First-principles data

CdHgSSe(11-20) surface [#160], d_slab = 4.3 Å / HSE / computed band gap: 2.4 eV
1T-HfS2 [P-3m1], sheet, 2 layers / HSE / computed band gap: 1.9 eV [observed: bulk HfS2 (CdI2-type layered hexagonal, P-3m1): band gap 2.01 eV (single crystal, 300 K, optical absorption)]
wurtzite AlN(10-10) surface, d_slab = 10.8 Å / GGA-PBE / computed band gap: 2.6 eV [observed: bulk AlN (wurtzite, P63mc): band gap 6.2 eV (300 K, direct)]
Ga2Al3P2As3 [Imm2] / GGA-PBEsol / computed band gap: 1.3 eV
MgS [#216] / HSE / computed band gap: 4.4 eV
MgCd2SeTe2(010) surface [#8], d_slab = 11.2 Å / HSE06@PBE / computed band gap: 2.4 eV
InS [#160], 2D slab, thickness 1 layer / PBE+D3(BJ) / computed band gap: 1.9 eV [observed: bulk InS (β, orthorhombic, Pnnm): band gap 2.07 eV (indirect)]
CaCl2 [#225] / GGA-PBE / computed band gap: 4.9 eV [observed: CaCl2 (Pnnm): band gap 10.5 eV (single crystal, XPS and quantum yield)]
AsPI6 [#146] / PBE+D3(BJ) / computed band gap: 1.9 eV
CoB(010) surface [#62], d_slab = 6.1 Å / WC / computed band gap: 0.0 eV [observed: bulk CoB (Pnma): band gap 0 eV (a metal, no gap)]
In2Ga3As5(010) surface [#8], d_slab = 6.2 Å / HSE / computed band gap: 1.0 eV [observed: Ga0.6In0.4As (alloy, F-43m): band gap 0.9 eV (polycrystal, direct, n-type, extrapolated to 0 K, optical absorption)]
TlBS3(010) surface [#14], d_slab = 5.9 Å / HSE06@PBE / computed band gap: 3.1 eV
Si4C3Ge(010) surface [#8], d_slab = 6.4 Å / GGA-PBEsol / computed band gap: 0.6 eV
In5Sb4Bi [#44] / GGA-PBEsol / computed band gap: 0.0 eV
SiGe5C6(10-10) surface [#157], d_slab = 4.8 Å / GGA-PBEsol (remark: doubtful: the gap is so narrow that the bands may be crossed or inverted) / computed band gap: 0.1 eV
Bi2Te2Se [#160] / LDA (VWN) / computed band gap: 0.3 eV [observed: Bi2Te2Se (R-3m): band gap 0.3 eV]
Sc3Y2N5(110) surface [#139], d_slab = 7.1 Å / r2SCAN+D3(BJ)-ATM / computed band gap: 0.6 eV
InAl5As6 [#156] / HSE / computed band gap: 1.8 eV
Rb2OsBr6 [Fm-3m] / GGA-PBEsol / computed band gap: 0.0 eV
NaYbS2 [R-3m], (11-20) surface, 5.9 Å film / HSEsol (remark: 4f levels left out) / computed band gap: 2.7 eV [observed: bulk NaYbS2 (R-3m): band gap 2.7 eV (optical absorption)]
cassiterite (SnO2), (001) surface, d_slab = 6.4 Å / LDA / computed band gap: 0.7 eV [observed: bulk SnO2 (rutile, P42/mnm): band gap 3.8 eV (powder, UV-vis-NIR diffuse reflectance)]
CdCl2-type CoCl2 [#166] / MS2 / computed band gap: 1.7 eV [observed: optical gap 3.35 eV (single crystal, charge-transfer absorption edge)]
antifluorite Mg2Sn(111) surface [#225], d_slab = 3.9 Å / PBEsol+D3(BJ) / computed band gap: 0.4 eV [observed: bulk Mg2Sn (antifluorite, Fm-3m): band gap 0.33 eV (0 K)]
alpha-CuInSe2(110) surface, d_slab = 8.2 Å / PBEsol+D3(BJ) / computed band gap: 0.7 eV [observed: bulk CuInSe2 (I-42d): band gap 1.06 eV (0 K)]
chalcopyrite CuGaSe2(110) surface, d_slab = 7.8 Å / PBE+D3(BJ) / computed band gap: 1.2 eV [observed: bulk CuGaSe2 (I-42d): band gap 1.68 eV (bulk)]
Ga10AlSbP12 [#1] / HSE06@PBE / computed band gap: 0.7 eV
Al2GaB3N3P3(10-10) surface [#157], d_slab = 4.8 Å / PBE0@PBE / computed band gap: 3.0 eV
HgZnS2 [#156] / GGA-PBE / computed band gap: 0.5 eV
bcc Fe(110) surface, d_slab = 7.9 Å / RPBE / computed band gap: 0.0 eV [observed: bulk Fe (Im-3m): band gap 0 eV (a metal, no gap)]
β-Y2Si2O7(110) surface, d_slab = 5.4 Å / PBE0@PBE / computed band gap: 6.2 eV
GaBNP [#156] / revPBE / computed band gap: 0.4 eV
Sc2AlGaO6 [#146] / HSE / computed band gap: 6.6 eV